Computed values

formula; space group; theory; result; measured
Ni₂AgZn; P4/mmm; r²SCAN; "density 9.552 g/cm3; average nearest-neighbor distance 2.495 angstrom; unit cell dimension a 2.838 angstrom; c-axis lattice parameter 6.273 angstrom; mean distance d_avg of the 13 nearest atoms from the Ni site 2.656 angstrom"; -
Sr₅BaO₆; C2/m; r²SCAN; "density 5.204 g/cm3; average nearest-neighbor distance 2.553 angstrom; unit cell dimension a 6.405 angstrom; b-axis length 11.09 angstrom; c-axis lattice parameter 6.397 angstrom; β angle of the conventional unit cell 109.5 deg"; -
LuBr2Cl; P1; r2SCAN+rVV10; "density 4.915 g/cm3; average nearest-neighbor distance 2.660 angstrom; unit cell dimension a 6.760 angstrom; b-axis length 6.819 angstrom; c-axis lattice parameter 7.369 angstrom; mean distance d_avg of the 6 nearest atoms from the Lu site 2.687 angstrom"; -
AlPO4; P2/c; r²SCAN; "density 4.268 g/cm3; average nearest-neighbor distance 1.695 angstrom; unit cell dimension a 4.172 angstrom; b-axis length 5.071 angstrom; c-axis lattice parameter 4.492 angstrom; β angle of the conventional unit cell 93.02 deg"; AlPO4 (berlinite (α-quartz type), P3121): density = 2.618 g/cm³ (298 K, X-ray diffraction)
Cs2LiRhBr6; P-3m1; HSE; "density 4.294 g/cm3; average nearest-neighbor distance 2.776 angstrom; unit cell dimension a 7.655 angstrom; c-axis lattice parameter 6.516 angstrom; avg. distance from Cs to its 9 NNs 3.818 angstrom"; -
beta-Nb2N; P-31m; r²SCAN; "density 8.210 g/cm3; average nearest-neighbor distance 2.160 angstrom; unit cell dimension a 5.302 angstrom; c-axis lattice parameter 4.980 angstrom; mean distance d_avg of the 3 nearest atoms from the Nb site 2.164 angstrom"; "a = 5.267, c = 4.987 Å; Nb2N (hexagonal, P63/mmc): density = 8.3 g/cm³"
MgRhCu2; I4/mmm; r²SCAN; "density 7.894 g/cm3; average nearest-neighbor distance 2.641 angstrom; unit cell dimension a 3.841 angstrom; c-axis lattice parameter 7.250 angstrom; mean distance d_avg of the 12 nearest atoms from the Rh site 2.666 angstrom"; -
TaZrMoP3; R3; r²SCAN; "density 7.876 g/cm3; average nearest-neighbor distance 2.530 angstrom; unit cell dimension a 5.810 angstrom; c-axis lattice parameter 9.975 angstrom; mean distance d_avg of the 6 nearest atoms from the Zr site 2.577 angstrom"; -
CoPd₃Ni₈; C2/m; r²SCAN; "density 9.918 g/cm3; average nearest-neighbor distance 2.474 angstrom; unit cell dimension a 7.330 angstrom; b-axis length 7.333 angstrom; c-axis lattice parameter 5.591 angstrom; β angle of the conventional unit cell 109.2 deg"; -
NbIrSi; F4̄3m; HSE; "density 10.15 g/cm3; average nearest-neighbor distance 2.553 angstrom; unit cell dimension a 5.895 angstrom; mean distance d_avg of the 4 nearest atoms from the Si site 2.553 angstrom"; -
Ta₂AlSn₃; Fmm2; r²SCAN; "density 9.309 g/cm3; average nearest-neighbor distance 2.861 angstrom; unit cell dimension a 5.578 angstrom; b-axis length 9.700 angstrom; c-axis lattice parameter 9.825 angstrom; avg. distance from Sn to its 15 NNs 3.379 angstrom"; -
TaW₂N₃; R32; r²SCAN; "density 15.67 g/cm3; average nearest-neighbor distance 2.203 angstrom; unit cell dimension a 5.008 angstrom; c-axis lattice parameter 8.643 angstrom; avg. distance from W to its 6 NNs 2.205 angstrom; avg. distance from Ta to its 6 NNs 2.204 angstrom"; -